formula; space group; system; functional; remark; result; experiment
IrMn2Pd; P4/mmm; -; PET-OMat-S (machine-learned potential); not the ground state; heat of formation -0.17 eV/atom; -
Cu4ScY3; Im-3m; (111) in-plane biaxial strain of +0.5%; PBE; -; "electronic density of states near the Fermi level (within about 0.2 eV) 0.663 states/eV per atom; total energy per atom referenced to zero strain 0.443 meV atom⁻¹; mean in-plane stress (negative in compression) 0.681 GPa"; -
GaO3Sc; R32; under biaxial strain of +2.4% in the (0001) plane, other dimensions fixed; PBE; without LO-TO splitting; highest-frequency Γ mode without LO–TO splitting 581 cm^-1; -
SnC; P-6m2; -; PBE; -; "electronic density of states near the Fermi level (within about 0.2 eV) 0.484 states/eV per atom; average vF 7.852 10⁵ m/s; relative total energy (P63mc phase taken as zero) 837.2 meV atom⁻¹"; -
ZnSnN2; P-6m2; -; r2SCAN+D3(BJ); -; V/N 14.5 Å³/atom; -
Ga4TeSe2S; P3m1; +1.5% biaxial strain in the (0001) plane; PET-MAD-S 1.6+D3(BJ) (machine-learned potential); -; V/N 25.5 Å³/atom; -
MgTe3Zn2; P3m1; -; MACE-MPA-0 (machine-learned potential); -; C44 14.21 GPa; -
C3Si5; Pm; uniaxially strained by +2% along [100]; rev-vdW-DF2; -; V/N 13.0 Å³/atom; -
HfW2TiO8; Pm; -; PBEsol; -; "minimum first-shell distance around W 1.944 angstrom; longest center-to-vertex distance in the W coordination polyhedron 2.076 angstrom"; -
AlInMgO4; R3m; -; PBEsol; without LO-TO splitting; highest-frequency Γ mode without LO–TO splitting 702 cm^-1; -
KBiF6; P42/mcm; -; PET-OMat-S (machine-learned potential); -; V/N 19.1 Å³/atom; KBiF6 (P-4c2): volume = 17.33 Å³/atom (diffraction)
CsRbGe2Br6; P4/mmm; on the lattice of CsRbSn2Br6; PBE; -; "average nearest-neighbor distance 3.074 angstrom; mean distance d_avg of the 6 nearest atoms from the Ge site 2.946 angstrom"; -
praseodymium; Fm-3m; -; RPBE; -; magnetic moment 2.83 Bohr magnetons per atom; -
CdSeTeZn; Pmm2; (100) in-plane biaxial strain of -0.8%; PBE; -; lowest optical phonon frequency at Γ (imaginary shown as negative) 46.18 cm^-1; -
germanium(II) selenide; P63/mmc; -; rev-vdW-DF2; -; elastic Debye temperature θD 274.4 K; -
Al6NbV; C2/m; under 8 GPa pressure; SevenNet-l3i5 (machine-learned potential); -; V/N 14.4 Å³/atom; -
Al2BiO6Y; I-42m; -; PBE; -; "density ρ 6.950 g/cm^3; average nearest-neighbor distance 2.009 angstrom; a 5.304 angstrom; c 7.608 angstrom; mean distance d_avg of the 4 nearest atoms from the Bi site 2.447 angstrom"; -
pyrite-type CdS2; Pa-3; +3% axial strain along [111] at fixed cross-section; r2SCAN; -; calculated energy gap 1.41 eV; -
wurtzite GeSi; -; -; PBE; -; "C33 177.1 GPa; C44 43.87 GPa; Hill-averaged Poisson ratio 0.207; Vickers hardness predicted by an empirical model 8.206 GPa; aggregate compressional wave velocity VP 6.233 km/s; transverse acoustic velocity vT in polycrystalline form 3.788 km/s"; -
Al3N8Ta3; Pm; (001) in-plane biaxial strain of -0.75%; HSE06@PBE; -; calculated energy gap 3.19 eV; -
In5AlN6; P31m; -; r2SCAN; -; V/N 14.6 Å³/atom; -
GaInO3; Cm; +2% axial strain along [010] at fixed cross-section; PBEsol; -; "harmonic mean of the directional hole effective masses 2.188 m₀; total energy per atom referenced to zero strain 3.745 meV atom⁻¹; stress along the uniaxial loading direction (positive for tension) 4.891 GPa"; -
Pb3STe2; I4/mmm; -; PBEsol; -; V/N 31.0 Å³/atom; -
Ge5Sn3; Pm; -; RPBE; -; electronic density of states near the Fermi level (within about 0.2 eV) 0.049 states/eV per atom; -
CInMn3; Pm-3m; -; revPBE; doubtful; V/N 12.5 Å³/atom; -
C3Nb2Ta; Immm; under biaxial strain of +2% in the (001) plane, other dimensions fixed; PBE; -; calculated energy gap 0.00 eV; -
bismuthinite (bismuth trisulfide); Pnma; -; PET-OMat-S (machine-learned potential); -; V/N 26.4 Å³/atom; volume = 25.35 Å³/atom (diffraction)
calcium carbonate; Pnma; (001) in-plane biaxial strain of +0.8%; SCAN; doubtful; harmonic mean of the directional hole effective masses 2.793 m₀; -
FeMg2O6Ta; Fm-3m; -; PBE; doubtful: it includes the strain energy of another functional's geometry; heat of formation -1.95 eV/atom; -
AlB3N4; P-6m2; -; PET-OMat-S (machine-learned potential); doubtful: it includes the strain energy of another functional's geometry; heat of formation -0.62 eV/atom; -
Al2PSbZr4; Pm; -; MACE-MPA-0 (machine-learned potential); -; V/N 19.4 Å³/atom; -
Al2Ga3InN6; P3m1; -; PET-MAD-S 1.6 (machine-learned potential); -; bulk modulus K 183 GPa; -